Simulation summary

Task: estimate the r²SCAN+D4 result for alpha-Ti3AlC2.
Answer: isotropic modulus of rigidity 141 GPa, isotropic modulus of elasticity E 331 GPa, Poisson's ratio of a randomly oriented polycrystal 0.177, C11 386 GPa, C12 81.0 GPa and C13 72.4 GPa
As measured, it has a shear modulus of 124 GPa (295 K, pulse-echo ultrasound), a Young's modulus of 304 GPa (polycrystal, fine-grained) and a Poisson's ratio of 0.2.